DFT results

Crystal; Symmetry; Case; experiment; Functional; Remark; Result
Co2Si (dicobalt silicide); P6_3/mmc, no. 194; at p = 3 GPa; -; DFT (r2SCAN); -; density of states within about 0.2 eV of the Fermi energy 0.770 states/eV per atom
AlPtY; P-62m, no. 189; -; -; DFT (r2SCAN); doubtful; density of states within about 0.2 eV of the Fermi energy 0.632 states/eV per atom
AuPdSn2; P-3m1, no. 164; -; -; DFT-LDA; -; "density of states within about 0.2 eV of the Fermi energy 0.333 states/eV per atom; Fermi velocity averaged over the Fermi surface 10.16 10⁵ m/s"
Co3Ni3PtW; P-4m2, no. 115; -2% [110] uniaxial strain; -; DFT (PBEsol); -; "density of states within about 0.2 eV of the Fermi energy 1.073 states/eV per atom; spin polarization around the Fermi energy -42.72 %; maximum spin magnetic moment on a single atom 0.899 μB; strain-induced change in total energy 5.870 meV atom⁻¹; σ (uniaxial, tension positive) -8.145 GPa"
In; Im-3m; -; -; rSCAN; -; "density of states within about 0.2 eV of the Fermi energy 0.442 states/eV per atom; Fermi velocity averaged over the Fermi surface 15.96 10⁵ m/s"
GeSnV2; Pmmm, no. 47; -; -; DFT (r2SCAN); -; "density of states within about 0.2 eV of the Fermi energy 0.768 states/eV per atom; Fermi velocity averaged over the Fermi surface 3.774 10⁵ m/s"
EuZn3; Fm-3m; -; -; DFT (PBEsol); doubtful; "density of states within about 0.2 eV of the Fermi energy 0.788 states/eV per atom; spin polarization around the Fermi energy 63.58 %"
CsCl-type NbRu; -; -; -; DFT (PBEsol); -; "density of states within about 0.2 eV of the Fermi energy 1.532 states/eV per atom; Fermi velocity averaged over the Fermi surface 3.448 10⁵ m/s"
Cu3Ni3Sn2; R-3m, no. 166; -; -; DFT (PBEsol); -; density of states within about 0.2 eV of the Fermi energy 0.460 states/eV per atom
Pt (platinum); -; -; shear modulus 61 GPa (polycrystal, 291 K, pure, cast), Young's modulus 170 GPa (fcc, 293 K), C11 346.7 GPa (cubic, single crystal), C12 254 GPa (fcc); DFT (PBEsol); -; "density of states within about 0.2 eV of the Fermi energy 1.816 states/eV per atom; Fermi velocity averaged over the Fermi surface 4.219 10⁵ m/s; G_Hill 69.02 GPa; Young's modulus E in the Hill approximation 191.9 GPa; c11 359.9 GPa; c12 255.4 GPa"
Ni2AsBr; P-6m2; -; -; DFT (PBEsol); -; "density of states within about 0.2 eV of the Fermi energy 0.691 states/eV per atom; Fermi velocity averaged over the Fermi surface 3.325 10⁵ m/s"
CoAgAl; P3m1; +1.6% biaxial strain in the (0001) plane; -; DFT (PBE); -; "density of states within about 0.2 eV of the Fermi energy 0.743 states/eV per atom; Fermi velocity averaged over the Fermi surface 3.199 10⁵ m/s; spin polarization around the Fermi energy -44.62 %; maximum spin magnetic moment on a single atom 1.105 μB; strain-induced change in total energy 4.448 meV atom⁻¹; avg. in-plane stress (+ = tension) 3.286 GPa"
In2N2Sr3Zr3; P-4m2, no. 115; biaxial ε∥ = +2.4%, (001) plane; -; DFT (PBEsol); -; "density of states within about 0.2 eV of the Fermi energy 0.645 states/eV per atom; strain-induced change in total energy 11.80 meV atom⁻¹; avg. in-plane stress (+ = tension) 3.403 GPa"
Fe6PdPt; P4/mmm; -; -; DFT (PBE); -; "density of states within about 0.2 eV of the Fermi energy 1.061 states/eV per atom; spin polarization around the Fermi energy -58.06 %; maximum spin magnetic moment on a single atom 2.673 μB"
NiPdSi2; P21; -; -; DFT (PBEsol); -; density of states within about 0.2 eV of the Fermi energy 0.301 states/eV per atom
Co3CuTaW; R3m, no. 160; biaxial ε∥ = +1%, (0001) plane; -; DFT (r2SCAN); -; density of states within about 0.2 eV of the Fermi energy 1.239 states/eV per atom
monoclinic niobium ditelluride; -; biaxial ε∥ = +0.8%, (001) plane; -; r2SCAN+D3(BJ); -; "density of states within about 0.2 eV of the Fermi energy 0.395 states/eV per atom; strain-induced change in total energy 0.842 meV atom⁻¹; avg. in-plane stress (+ = tension) 0.757 GPa"
cubic double perovskite barium ferromolybdate; -; at p = 4 GPa; Ba2FeMoO6 (Fm-3m) at ambient pressure: ordered moment 4.1 μB (for Fe, 10 K, neutron powder diffraction); DFT-LDA; -; "density of states within about 0.2 eV of the Fermi energy 0.207 states/eV per atom; spin polarization around the Fermi energy -99.69 %; maximum spin magnetic moment on a single atom 3.635 μB"
PbSi2CGe2; Imm2; on the lattice of SnSi2CGe2; -; DFT (r2SCAN); -; density of states within about 0.2 eV of the Fermi energy 0.015 states/eV per atom
BaPb; Cmcm, no. 63; -; -; DFT (PBEsol); -; density of states within about 0.2 eV of the Fermi energy 0.438 states/eV per atom
cubic SrRuO3; Pm-3m; -; SrRuO3 (Pnma): ordered moment 1.4 μB (for Ru, neutron powder diffraction); PW91; -; "density of states within about 0.2 eV of the Fermi energy 0.471 states/eV per atom; spin polarization around the Fermi energy -0.83 %; maximum spin magnetic moment on a single atom 1.101 μB"
Co3Pd; R-3m, no. 166; -; -; DFT (PBE); -; "density of states within about 0.2 eV of the Fermi energy 1.171 states/eV per atom; Fermi velocity averaged over the Fermi surface 2.847 10⁵ m/s; spin polarization around the Fermi energy -71.97 %; maximum spin magnetic moment on a single atom 1.774 μB"
Cu2CoGa; Fm-3m; -; -; DFT (PBEsol); -; "density of states within about 0.2 eV of the Fermi energy 0.749 states/eV per atom; Fermi velocity averaged over the Fermi surface 3.870 10⁵ m/s; spin polarization around the Fermi energy -34.79 %; maximum spin magnetic moment on a single atom 0.650 μB"
ReSSe; -; atomically thin sheet, constrained to the WSSe lattice; -; DFT (PBEsol); -; density of states within about 0.2 eV of the Fermi energy 1.104 states/eV per atom
BeInP; P4/nmm, no. 129; -; -; DFT (r2SCAN); -; density of states within about 0.2 eV of the Fermi energy 0.187 states/eV per atom
Al4As2NSb; Pm; -; -; LAK; -; density of states within about 0.2 eV of the Fermi energy 0.092 states/eV per atom
Cl2MoP2Re; Cm, no. 8; -; -; r2SCAN+rVV10; -; density of states within about 0.2 eV of the Fermi energy 0.431 states/eV per atom
HfPd2Si4Ta; Pm, no. 6; -; -; DFT (PBEsol); -; density of states within about 0.2 eV of the Fermi energy 0.314 states/eV per atom
Pd2Zn; Cmcm; at 8 GPa; -; DFT (PBE); -; density of states within about 0.2 eV of the Fermi energy 0.404 states/eV per atom
CoNiSn2; Pnnm, no. 58; -; -; r2SCAN+rVV10; -; density of states within about 0.2 eV of the Fermi energy 0.535 states/eV per atom
HfNbSe6Zr; -; atomically thin sheet; -; WC; doubtful; density of states within about 0.2 eV of the Fermi energy 0.500 states/eV per atom
SrPd2Ge2; I4/mmm; at 8 GPa; -; DFT (PBE); -; density of states within about 0.2 eV of the Fermi energy 0.577 states/eV per atom